| crystal | space group | system | method | result | observed |
|---|---|---|---|---|---|
| Zn₄MgS₃Se₂ | R3m | under uniaxial strain of +2.4% in the [11̄00] direction | DFT-PBEsol | frequency of the lowest Γ-point optical mode (negative values denote imaginary frequencies) 37.86 cm-1; mean high-frequency relative permittivity 6.129; zero-frequency electronic refractive index (directional average) 2.476 | - |
| calcium perrhenate | P3̄m1 | cell parameters taken from CaMn₂O₈ | rVV10 | frequency of the lowest Γ-point optical mode (negative values denote imaginary frequencies) 42.55 cm-1 | - |
| α-cristobalite GeO2 | P41212 | +1% biaxial strain in the (110) plane | r2SCAN+D3(BJ)-ATM | frequency of the lowest Γ-point optical mode (negative values denote imaginary frequencies) 72.84 cm-1; mean high-frequency relative permittivity 2.803; zero-frequency electronic refractive index (directional average) 1.674 | unstrained GeO2 (P42/mnm): electronic permittivity = 4.4 (along c); unstrained GeO2 (amorphous): refractive index = 1.607 (at 589 nm) |
| zincite (zinc(II) oxide) | - | biaxially strained by -3% in the (101̄0) plane | PBEsol+U | frequency of the lowest Γ-point optical mode (negative values denote imaginary frequencies) 96.65 cm-1 | - |
| InRh₂Fe | P4/mmm | under uniaxial strain of -1.5% in the [100] direction | DFT-PBEsol | frequency of the lowest Γ-point optical mode (negative values denote imaginary frequencies) 134.3 cm-1 | - |
| ZnAg₂SiTe₄ | I4̄2m | - | SevenNet-l3i5 (machine-learned potential) | frequency of the lowest Γ-point optical mode (negative values denote imaginary frequencies) 26.65 cm-1 | - |
| calcium dichloride | R3̄m | - | r2SCAN+D3(BJ) | frequency of the lowest Γ-point optical mode (negative values denote imaginary frequencies) 172.1 cm-1; directionally averaged lattice thermal conductivity κ_L at 300 K 3.262 W/m·K; isotopically pure lattice thermal conductivity κ_pure at 300 K, averaged over x, y and z 3.295 W/m·K | CaCl2 (Pnnm): thermal conductivity = 0.04 W/(cm K) |
| ordered Mg₀.₅Zn₀.₅Se | P3m1 | - | DFT-PBEsol | frequency of the lowest Γ-point optical mode (negative values denote imaginary frequencies) 50.13 cm-1; mean high-frequency relative permittivity 6.013; zero-frequency electronic refractive index (directional average) 2.452 | - |